First-principles data

Ag2CdGeS4 (Pmn21) by r2SCAN meta-GGA => dE_g/dP 39.4 meV/GPa, calculated bandgap volume deformation potential α_V -2.30 eV, calculated hydrostatic deformation potential of the lowest direct gap (dE/d ln V) -2.30 eV, bulk modulus under hydrostatic loading 58.4 GPa
Ag2S3SnTeZn (Cm) by r2SCAN+rVV10 => dE_g/dP 32.9 meV/GPa, calculated bandgap volume deformation potential α_V -1.90 eV, calculated hydrostatic deformation potential of the lowest direct gap (dE/d ln V) -1.91 eV, bulk modulus under hydrostatic loading 57.7 GPa
F3Ga (R-3c) by r2SCAN meta-GGA => dE_g/dP 96.3 meV/GPa, calculated bandgap volume deformation potential α_V -3.63 eV, calculated hydrostatic deformation potential of the lowest direct gap (dE/d ln V) -4.26 eV, bulk modulus under hydrostatic loading 37.7 GPa; vs experiment: bulk modulus 28 GPa (powder, angle-dispersive X-ray diffraction up to 10 GPa)
AgRhS2 (P21/m) by r2SCAN meta-GGA => dE_g/dP 4.6 meV/GPa, calculated bandgap volume deformation potential α_V -0.43 eV, calculated hydrostatic deformation potential of the lowest direct gap (dE/d ln V) 0.12 eV, bulk modulus under hydrostatic loading 94.3 GPa
O4PTl3 (P63) by r2SCAN meta-GGA => dE_g/dP -86.5 meV/GPa, calculated bandgap volume deformation potential α_V 1.08 eV, calculated hydrostatic deformation potential of the lowest direct gap (dE/d ln V) 0.76 eV, bulk modulus under hydrostatic loading 12.5 GPa
Ba2TiSe5 (P21/c) by r2SCAN+rVV10 => dE_g/dP -25.6 meV/GPa, calculated bandgap volume deformation potential α_V 0.99 eV, calculated hydrostatic deformation potential of the lowest direct gap (dE/d ln V) 1.06 eV, bulk modulus under hydrostatic loading 38.8 GPa
CaCoF6Mg (P-31c) by r2SCAN+U => dE_g/dP -8.2 meV/GPa, calculated bandgap volume deformation potential α_V 0.66 eV, calculated hydrostatic deformation potential of the lowest direct gap (dE/d ln V) 0.62 eV, fractional change in magnetic moment per fractional change in volume -0.01, bulk modulus under hydrostatic loading 80.5 GPa
NdPdBi (F-43m) by r2SCAN+rVV10 (remark: 4f levels left out) => dE_g/dP 4.2 meV/GPa, calculated bandgap volume deformation potential α_V -0.35 eV, calculated hydrostatic deformation potential of the lowest direct gap (dE/d ln V) -6.78 eV, bulk modulus under hydrostatic loading 85.3 GPa
F6FePd (R-3) by r2SCAN+U => dE_g/dP 1.2 meV/GPa, calculated bandgap volume deformation potential α_V -0.04 eV, calculated hydrostatic deformation potential of the lowest direct gap (dE/d ln V) 0.10 eV, fractional change in magnetic moment per fractional change in volume -0.03, bulk modulus under hydrostatic loading 30.5 GPa
LuGaO3 (P63/mmc) by r2SCAN meta-GGA => dE_g/dP 28.5 meV/GPa, calculated bandgap volume deformation potential α_V -5.46 eV, calculated hydrostatic deformation potential of the lowest direct gap (dE/d ln V) -5.70 eV, bulk modulus under hydrostatic loading 192 GPa
Ba2InSe5Ti (Cmc21) by r2SCAN+rVV10 => dE_g/dP -5.7 meV/GPa, calculated bandgap volume deformation potential α_V 0.24 eV, calculated hydrostatic deformation potential of the lowest direct gap (dE/d ln V) 0.52 eV, fractional change in magnetic moment per fractional change in volume 0.20, bulk modulus under hydrostatic loading 42.3 GPa
AgBF4 (Pnma) by r2SCAN meta-GGA => dE_g/dP 4.3 meV/GPa, calculated bandgap volume deformation potential α_V -0.18 eV, calculated hydrostatic deformation potential of the lowest direct gap (dE/d ln V) -0.18 eV, bulk modulus under hydrostatic loading 42.2 GPa